Calculated properties

When stannite CuZn2GaS4 (+1% uniaxial strain along [001]) is calculated with PBEsol, the theoretical energy gap is 1.3 eV.

We ran PBE on an isolated sheet of Ba3SnO4 and found that its theoretical energy gap is 0.5 eV.

We ran PBEsol on InGa2P3 (R3, no. 146) (on the lattice of InGa2As3) and found that its theoretical energy gap is 0.3 eV.

When Pb3CdSSe3 (R3m, no. 160) (-2% biaxial strain in the (0001) plane) is calculated with HSE06, the theoretical energy gap is 0.7 eV.

When MnFeCoNi (P4mm, no. 99) is calculated with r2SCAN, the theoretical energy gap is 0.0 eV.

When HfZrCl8 (P2, no. 3) is calculated with LDA, the theoretical energy gap is 3.5 eV.

We ran WC on antifluorite dilithium telluride (at 4 GPa) and found that its theoretical energy gap is 2.2 eV.

When hcp copper (P63/mmc, no. 194) is calculated with r2SCAN+rVV10, the theoretical energy gap is 0.0 eV. When Cu (Fm-3m) is measured, the band gap is 0 eV (a metal, no gap).

When CdI2-type magnesium diiodide is calculated with GW (G0W0 from PBE), the theoretical energy gap is 5.2 eV.

When BaSrZr2O6 (Pmm2, no. 25) (-3% uniaxial strain along [100], other dimensions held) is calculated with HSE06@PBE, the theoretical energy gap is 5.2 eV.

When Al3GaP4 (P-43m, no. 215) (+0.75% uniaxial strain along [001]) is calculated with PBE+D4, the theoretical energy gap is 1.6 eV.

We ran WC on GeHf2O6 (C222, no. 21) (+0.5% biaxial strain in the (100) plane) and found that its theoretical energy gap is 4.4 eV.

When IrCuAl4 (P4/mmm, no. 123) is calculated with vdW-DF-cx, the theoretical energy gap is 0.0 eV.

We ran LDA on wurtzite InP (P63mc) and found that its theoretical energy gap is 0.6 eV. Measurements on InP (P63mc) find a band gap of 1.42 eV (nanostructure, 300 K, photoluminescence).

We ran LDA on CdHgCl2Br2 (Pm, no. 6) and found that its theoretical energy gap is 1.6 eV.

We ran PBE0 on Li8ZrO6 (R-3, no. 148) and found that its theoretical energy gap is 7.4 eV.

When Al2PAs (R3m, no. 160) (+3% uniaxial strain along [0001]) is calculated with HSE06@PBE, the theoretical energy gap is 2.0 eV.

We ran RPBE on CaPbTi2O6 (P4/mmm, no. 123) and found that its theoretical energy gap is 1.8 eV.

We ran LDA on GaAl4P4As (R3m, no. 160) (at 2 GPa) and found that its theoretical energy gap is 1.3 eV.

When NaCeO2 (I41/amd, no. 141) is calculated with PBE, the theoretical energy gap is 0.0 eV.

We ran HSE06@PBE on an isolated sheet of WSSe (+0.8% biaxial strain in its plane) and found that its theoretical energy gap is 2.1 eV.

When ScGaAlN3 (I4mm, no. 107) (-2% biaxial strain in the (001) plane) is calculated with PBEsol, the theoretical energy gap is 0.6 eV.

We ran PBEsol on CuFeV2O7 (C2, no. 5) (+2.4% biaxial strain in the (010) plane) and found that its theoretical energy gap is 0.0 eV.

When Hf2Si3C5 (P3m1, no. 156) (+3% biaxial strain in the (11-20) plane, other dimensions held) is calculated with HSE06@PBE, the theoretical energy gap is 1.8 eV.

When HfZr3C4 (Pm-3m, no. 221) (+2.4% biaxial strain in the (110) plane) is calculated with PBEsol, the theoretical energy gap is 0.0 eV.

When cubic perovskite strontium titanium trioxide (+2% biaxial strain in the (110) plane) is calculated with PBE0, the theoretical energy gap is 3.8 eV. As measured, unstrained SrTiO3 (Pm-3m) has a band gap of 3.2 eV (powder, photoelectrochemical photocurrent spectrum).

When LiBGeO4 (I-4) (-2.4% biaxial strain in the (001) plane) is calculated with PBEsol, the theoretical energy gap is 4.7 eV.

We ran r2SCAN+rVV10 on Mo2STe3 (Imm2, no. 44) (+0.5% biaxial strain in the (010) plane) and found that its theoretical energy gap is 0.6 eV.

When InGa2N3 (Cm, no. 8) (-3% biaxial strain in the (001) plane, other dimensions held) is calculated with PBE, the theoretical energy gap is 1.0 eV.

We ran HSE06@PBE on SnSi5C6 (P3m1) and found that its theoretical energy gap is 1.6 eV.

We ran GW (G0W0 from PBE) on Ti2GeO6 (C222, no. 21) (+2.4% uniaxial strain along [100]) and found that its theoretical energy gap is 6.3 eV.

We ran LDA on In2O3 (diindium trioxide) (Pbcn, no. 60) (+1% biaxial strain in the (001) plane) and found that its theoretical energy gap is 0.8 eV. Measurements on unstrained In2O3 (cubic, Ia-3) find a band gap of 2.8 eV (direct).